crystal, space group, system, experiment, functional, remark, volume [Å³/atom]
Ni3 V2, #139, -, -, r2SCAN meta-GGA, -, 11.4
Mg2Ir2Ga3, C2/m, -2.4% biaxial strain in the (001) plane, -, PET-OMat-S (machine-learned potential), -, 17.0
LiNbO3-type ZnGeO3, -, -2.4% biaxial strain in the (11-20) plane, -, rigid-ion Morse (force field), -, 9.2
NbV3, P4/nmm, -, -, MS1, -, 14.5
MnCr, P4/nmm, -, -, DFT (PBEsol), -, 10.8
C3 In5 N1, #186, -, -, SOGGA11, -, 17.0
TaNb2MoS8, Pmm2, +0.5% uniaxial strain along [100], -, GFN1-xTB (tight binding), "doubtful: the cells may differ in a second way, such as a distortion that only some of them made, so their differences needn't come from the stated change", 16.6
Al7 P4 Sb3, #146, -, -, HSE06 hybrid DFT, -, 23.8
Ta2Co2AlAs, I-42d, -, -, SevenNet-0 (machine-learned potential), -, 15.7
Fe2 Mn5 Pd7, #123, -, -, DFT (PBEsol), not the ground state, 14.2
Ir1 S2 Ti6, #189, -, -, r2SCAN meta-GGA, -, 15.2
Ag1 Ti1, #221, -, Ag1 Ti1 (P4/mmm): volume 17.17 Å³/atom (diffraction), r2SCAN meta-GGA, -, 17.5
Ca1 K1 O6 Ti2, #123, -, -, DFT (PBEsol), -, 11.7
Nb1 Pd1 Si1, #62, +1% biaxial strain in the (001) plane, -, PET-OMAD-S (machine-learned potential), -, 15.0
Ge1 Pd1 Pt1 Si1, #6, -1% uniaxial strain along [001], -, r2SCAN meta-GGA, -, 15.6
Co1 Ga5 Lu1, #123, -0.8% uniaxial strain along [110], -, DFT (PBEsol), -, 16.2
Co1 Ge3 Ni3 Zr2, #38, +2% biaxial strain in the (001) plane, -, PET-OMat-S (machine-learned potential), -, 14.8
Po1 S1 Zr1, #62, +3% uniaxial strain along [100], -, DFT-LDA, -, 26.4
Ge2 In2 O7, #227, -, Ge2 In2 O7 (C2/m): volume 12.54 Å³/atom (diffraction), r2SCAN meta-GGA, -, 10.5
C2H3AuClN, #11, at 2 GPa, -, r2SCAN+D3(BJ), -, 12.2
Ni1 Ta1, #221, -, -, DFT-LDA, -, 13.7
Pb2SeTe, P4/mmm, -, -, MACE-MPA-0 (machine-learned potential), -, 33.0
Co1 Ti2 Zn1, #123, -, -, r2SCAN meta-GGA, -, 14.0
Al2 Ni1 Ru2, #107, -2.4% uniaxial strain along [001], -, PET-OMat-S (machine-learned potential), -, 13.0